orthorhombic tridymite (SiO2) [C2221], Al substituting for Si, 1 in 12 / DFT (PBEsol) / lattice constant a: 5.074 Å / unit-cell parameter b: 8.888 Å / lattice constant c: 8.492 Å / avg. dopant–NN distance (4 neighbors): 1.737 Å / relative change in volume per atom: 4.364 %
Fe7Ru [P-6m2, No. 187] / r2SCAN meta-GGA (remark: doubtful) / density of states N(E) averaged over approximately EF ± 0.4 eV: 1.187 states/eV per atom
δ′-NbN [P63/mmc], (10-10) surface, 5.1 Å film / DFT (PBEsol) / work function: 3.6 eV; vs experiment: NbN (phase not stated): work function 3.92 eV
CdZnO2 [R3m] / PBEsol+D3 / computed energy gap between occupied and unoccupied states: 0.000 eV
ordered Ge0.5Si2.5N4 [Pm, No. 6] / HSE06@PBE / computed widest gap in the density of states around EF: 5.764 eV / computed energy gap between occupied and unoccupied states: 5.764 eV
Ge3P4 [P63/m] / DFT (PBE) / volume: 24 Å³/atom
EuO, (110)-cut slab, approximately 9 Å thick / r2SCAN meta-GGA / maximum local spin moment: 6.674 μ_B
As3BIn2 [Imm2, No. 44], (100) surface, 7.8 Å thick layer / RPBE (remark: doubtful: it includes the strain energy of another functional's geometry) / specific surface energy: 0.2 J/m2
MoSi6VW [Fmm2, No. 42], neutral C interstitial defect (C(i)), supercell size: 27 atoms / r²SCAN+SOC (remark: doubtful: the average over energy may be far from the value at the Fermi level itself, and can even change the other way) / density of states N(E) averaged over approximately EF ± 0.4 eV: 0.266 states/eV per atom
Pb5S2Se2Te [I4mm, No. 107], (100) surface, 4.3 Å thick layer / DFT (PBEsol) / valence band maximum below the vacuum level: 4.8 eV
Mo2GaC MAX phase [P63/mmc], neutral N interstitial, 32-atom cell / r2SCAN meta-GGA / density of states N(E) averaged over approximately EF ± 0.4 eV: 0.491 states/eV per atom
CNTi2 [R-3m, No. 166], (11-20) surface, 4.5 Å thick layer / DFT (PBEsol) / mean NN distance: 2.068 Å / slab thickness between the outermost nuclei: 3.135 Å / minimum distance between any two atoms: 2.028 Å
ZnSnO3 [C2/m], (001) surface, 15.3 Å film / DFT (PBE) / computed smallest direct gap: 1.627 eV; vs experiment: bulk ZnSnO3 (R-3): band gap 3.7 eV (powder, optical absorption)
GeMgO6Sn2 [R3, No. 146] / DFT (PBE) / volume: 13 Å³/atom
4H hexagonal Ag, (10-10) surface, 7.4 Å thick layer / DFT (PBEsol) / specific surface energy: 1.0 J/m2; vs experiment: Ag (Fm-3m): mean surface energy 1.13 J/m² (solid-vapor interface)
zinc-blende GaSb [F-43m, No. 216], (110) surface, 6.6 Å thick layer / revPBE (remark: doubtful: it includes the strain energy of another functional's geometry) / specific surface energy: 0.4 J/m2